DFT results

- Cd4S3Se (space group Cm): r2SCAN meta-GGA volume 26.2 Å³/atom
- MgCd5Te6 (space group C222): r2SCAN meta-GGA volume 35.0 Å³/atom
- Rb2TlKH4 (space group Cmmm): DFT-LDA volume 20.9 Å³/atom
- WPd2In (space group P4/mmm): DFT (PBEsol) volume 15.9 Å³/atom
- 8H-SiC, -1.5% uniaxial strain along [1-100]: DFT-LDA volume 10.1 Å³/atom; vs experiment: unstrained SiC (8-layer polytype, P63mc): volume 10.34 Å³/atom (diffraction)
- Rh3Al (space group Pm-3m): MACE-MPA-0 (machine-learned potential) volume 14.1 Å³/atom
- AuInS2 (space group P-4m2): r2SCAN+SOC volume 24.0 Å³/atom
- Cd3Zn4Te7 (space group R3m): HSE06 hybrid DFT volume 31.7 Å³/atom
- InSn (space group P4/mmm), at 2 GPa: DFT (PBEsol) volume 25.2 Å³/atom
- NiSnSb (space group F-43m): DFT (PBEsol) volume 20.5 Å³/atom
- Zn5S4Te (space group R3m): HSE06 hybrid DFT volume 21.6 Å³/atom
- Tl2SBr2Cl4 (space group I4/mmm): DFT-LDA volume 24.2 Å³/atom
- Zn3Sn (space group R-3m): PET-OMat-S (machine-learned potential) volume 19.3 Å³/atom
- Pd3Si2 (space group R-3m), +2.4% biaxial strain in the (0001) plane: r2SCAN meta-GGA volume 14.7 Å³/atom
- TlInZnSiTe4 (space group I222): HSE06 hybrid DFT volume 30.9 Å³/atom
- BaPdO3 (space group P6_3mc): r2SCAN+D3(BJ)-ATM+SOC volume 14.9 Å³/atom
- Sr2TiO4 (space group Pbam): r2SCAN+rVV10 volume 13.6 Å³/atom; vs experiment: Sr2TiO4 (I4/mmm): volume 13.58 Å³/atom (diffraction)
- VRh (space group Cmmm): SevenNet-l3i5 (machine-learned potential) volume 13.8 Å³/atom; vs experiment: VRh (P4/mmm): volume 13.58 Å³/atom (diffraction)
- SrO (space group P6_3/mmc), started as wurtzite: TM volume 20.4 Å³/atom; vs experiment: SrO (Fm-3m): volume 17.18 Å³/atom (diffraction)
- Au4In3 (space group I4/mmm): HSE06 hybrid DFT volume 20.1 Å³/atom
- Pb2Ca2IBr7 (space group Cm): HSE06+D3(BJ) volume 33.7 Å³/atom
- CaNiN (space group P4_2/mmc): DFT (PBEsol) volume 14.3 Å³/atom; vs experiment: volume 14.98 Å³/atom (diffraction)
- ZnCd3Al4As4O4 (space group P1): r2SCAN meta-GGA volume 18.1 Å³/atom
- Si3Sb4 (space group P6_3/m): PET-OMat-S (machine-learned potential) volume 33.0 Å³/atom
- NiAs-type BaO (space group P63/mmc): PET-OMat-S (machine-learned potential) volume 21.4 Å³/atom
- In7N2P4As (space group R3m), -0.75% uniaxial strain along [11-20]: PET-MAD-S 1.6 (machine-learned potential) volume 22.8 Å³/atom
- MnFeNiGa (space group Imm2): r2SCAN meta-GGA volume 11.7 Å³/atom
- HfSn2Te6 (space group R-3), at 2 GPa: r2SCAN+D3(BJ) volume 30.3 Å³/atom
- Sc4YAl3N8 (space group R3m): N12 volume 10.3 Å³/atom
- BeZnCdS2Se (space group P21): SCAN0 volume 19.9 Å³/atom
- W3MoS4O4 (space group Pm): HSE06+D3(BJ) volume 13.9 Å³/atom
- Mg3Cd3SeTe5 (space group P3m1): vdW-DF2 volume 36.2 Å³/atom